First-principles data

Within DFT-HSE06, calcite-type AlBO3 in R-3c is found to have a mean atomic volume of 8 Å3/atom. In experiments on AlBO3 (R-3c), the volume is 7.91 Å³/atom (diffraction).